Computed values

Measurements on CdS (F-43m) find a volume of 24.81 Å³/atom (diffraction). zinc-blende CdS (F-43m) was studied in PBEsol+D3(BJ), where its volume equals 23.9 Å³/atom.